Calculated properties

| formula | symmetry | theory | C33 [GPa] | C44 [GPa] | C66 [GPa] | experimental value |
|---|---|---|---|---|---|---|
| Na3Li(SO4)2·6H2O | No. 161 | B3LYP | 53.1 | 13.4 | 15.4 | - |
| orthorhombic GaLaO3 | - | r²SCAN | 334 | 104 | 96.7 | - |
| CaB6 | No. 221 | r²SCAN | 454 | 46.1 | 46.1 | - |
| AlB2-type MgB2 | No. 191 | PBE | 264 | 70.2 | 182 | - |
| K2SO4 | Pnma | PBEsol | 52.6 | 9.2 | 18.4 | - |
| EuB6 | No. 221 | LDA | 475 | 65.5 | 65.5 | C44 60 GPa (single crystal, 200 K, ultrasonic) |
| PrFe4P12 | Im-3 | HSE06+D3 | 393 | 137 | 137 | - |
| MnP-type NiSi | - | r2SCAN+D4 | 255 | 124 | 146 | - |
| rock-salt BaO | Fm-3m | optB86b-vdW | 136 | 33.9 | 33.9 | C44 34 GPa (single crystal, single-crystal ultrasonics) |
| L12 Ni3Fe | No. 221 | vdW-DF2 | 220 | 91.3 | 91.3 | C44 123 GPa (rectangular parallelepiped resonance) |
| A15 V3Ge | Pm-3n | revPBE+D3 | 282 | 63.3 | 63.3 | C44 72.3 GPa (4.2 K) |
| half-Heusler BiPdLa | - | PBEsol | 142 | 31.0 | 31.0 | - |
| rhombohedral LaAlO3 | R-3c | vdW-DF-cx | 390 | 115 | 87.3 | C33 411 GPa (Brillouin scattering and ultrasound), C44 121 GPa (Brillouin scattering and ultrasound), C66 93 GPa (Brillouin scattering and ultrasound) |
| CoCO3 | R-3c | vdW-DF3-opt2 | 158 | 52.3 | 66.7 | - |
| Fe4LaSb12 | No. 204 | r2SCAN+rVV10 | 197 | 54.8 | 54.8 | - |
| chalcopyrite SnCdAs2 | - | RPBE | 60.5 | 29.7 | 28.6 | - |